DFT results

Within DFT-PBEsol, CaPt₅ [P6/mmm, no. 191] (on the lattice of BaPt5) is found to have a mean distance to the closest neighbouring atom of 2.763 angstrom and a mean distance between the calcium site and the 18 closest atoms of 3.400 angstrom.

In the lab, SiTi (Pnma) shows a formation enthalpy of -145 kJ/mol (direct reaction calorimetry). SiTi [I-4m2] was studied in DFT (r2SCAN) (remark: doubtful: it includes the strain energy of another functional's geometry), where its ΔEf equals -0.28 eV atom⁻¹.